Computed values

Ba3Ag(PF6)8 (F222) by DFT (r2SCAN) => bulk modulus B0 8 GPa
BaIrF6 (R-3) by DFT (r2SCAN) => bulk modulus B0 43 GPa
Ti2VMo2Rh3C4 (P63/mmc) by DFT (r2SCAN) => bulk modulus B0 267 GPa
HgV2TeO8 (P21/c) by DFT (r2SCAN) => bulk modulus B0 29 GPa
Ti8Nb3SbO26 (P1) by DFT (r2SCAN) => bulk modulus B0 152 GPa
KLiAgSbS4 (I-4) by r2SCAN+rVV10 => bulk modulus B0 33 GPa
CsSc8Ge2S8 (P2/m) by DFT (r2SCAN) => bulk modulus B0 50 GPa
ScAlO3 (R3c) by DFT (r2SCAN) => bulk modulus B0 195 GPa; vs experimental value: ScAlO3 (Pnma): bulk modulus 218 GPa (isothermal equation of state from diffraction to 5.2 GPa)